r2SCAN meta-GGA run on CaGe2O5 [P-1, triclinic] finished: shear modulus = 65 GPa, E = 167 GPa
HSE06 hybrid DFT run on BiInS (bismuth indium sulfide) [C2/m, monoclinic] finished: theoretical electronic band gap = 0.78 eV
HSE06 hybrid DFT run on YSb3Te6 [R3m, rhombohedral] finished: theoretical electronic band gap = 0.84 eV
r2SCAN meta-GGA run on YFe2Ge2 (yttrium iron germanide) [I4/mmm, tetragonal], (001) surface finished: surface formation energy = 1.67 J/m²
r2SCAN meta-GGA run on Al4SiO8 [P21] finished: volume = 10.8 Å³/atom
derived from the RPA on the spins' coupling (on r2SCAN+U's orbitals) run on FeRbP2O7 [P21/c, monoclinic] finished: EFM − E_AFM for the lowest antiparallel configuration (RPA) = 6 meV per magnetic atom
r2SCAN meta-GGA run on Fe4Zn intermetallic [Fmmm, orthorhombic] finished: crystal density = 7.95 g/cm^3, energy relative to competing phases = 8 meV atom⁻¹, E_coh per atom = 4.02 eV atom⁻¹, DOS at the Fermi level = 0.52 per eV per atom
r2SCAN meta-GGA run on olivine MgLiPO4 finished: crystal density = 3.01 g/cm^3, energy relative to competing phases = -19 meV atom⁻¹, E_coh per atom = 5.35 eV atom⁻¹
r2SCAN+U run on CrVO4 (chromium vanadium oxide) [Cmmm, orthorhombic] finished: enthalpy of formation = -2.28 eV atom⁻¹
r2SCAN meta-GGA run on Ti4NbIn3 intermetallic [I4/mmm, tetragonal] finished: magnetization M = 0.00 μ_B/atom
PBEsol+DMFT at 600 K run on MnNbOF5·4H2O [P21], double counting: following, kelvin: 600 finished: DMFT magnetic-ion character of the band-edge states (lesser of the two edge values, 0 if there is no gap or a broad band defines it) = 0.00 %
r2SCAN+U run on perovskite MnYbO3 finished: volume = 10.9 Å³/atom; vs observed: volume 11.02 Å³/atom (diffraction)
r2SCAN meta-GGA run on Hf2AlSi (hafnium aluminum silicide) [Amm2, orthorhombic] finished: magnetization M = 0.00 μ_B/atom
r2SCAN+rVV10 run on NaInTe2 [Ibam], no spin finished: theoretical minimum direct energy gap = 1.15 eV
HSE06 hybrid DFT run on ordered Mg0.5Hg0.5O [R-3m, rhombohedral] finished: theoretical minimum direct energy gap = 3.68 eV, bandgap calculated with spin–orbit coupling (SOC) = 3.10 eV
r2SCAN meta-GGA run on HfTa3N6 (hafnium tantalum nitride) [P21/m, monoclinic], (10-2) surface finished: surface formation energy = 1.47 J/m²
r2SCAN+U run on Cu9P8O32 [P-1, triclinic] finished: enthalpy of formation = -1.63 eV atom⁻¹
r2SCAN meta-GGA run on Ti2Mn4Al3 intermetallic [P-3m1, trigonal] finished: shear modulus = 67 GPa, E = 161 GPa
r2SCAN meta-GGA run on ZrFe5Si3 [P4/mmm], (102) surface finished: E_vac − EF = 3.96 eV
r2SCAN+rVV10 run on KAgSe2 (potassium silver selenide) [Pmmm, orthorhombic], (021) surface finished: E_vac − EF = 3.95 eV
the RPA on the volume (on r2SCAN's orbitals) run on hexagonal YO3H3 [P63/m, hexagonal] finished: RPA equilibrium volume = 8.56 Å³/atom; vs observed: volume 8.59 Å³/atom (diffraction)
r2SCAN meta-GGA run on ScTi2N3 [P-3m1] finished: mean linear thermal expansion coefficient at room temperature within the full quasi-harmonic approximation (r2SCAN) = 7.4 10⁻⁶/K, fraction of the positive contribution to thermal expansion canceled by modes with negative Grüneisen parameters at room temperature (r2SCAN) = 0.00 %
r2SCAN meta-GGA run on Mo4N3 (molybdenum nitride) [Imm2, orthorhombic] finished: enthalpy of formation = -0.46 eV atom⁻¹
HSE06 hybrid DFT run on SrV4O9 (strontium vanadium oxide) [P4/n, tetragonal] finished: enthalpy of formation = -2.77 eV atom⁻¹